Computed values

## tetragonal germanium dioxide
WC+SOC results
calculated E_g^dir: 1.693 eV
observed: band gap = 4.6 eV (rutile, single crystal, spectroscopic ellipsometry)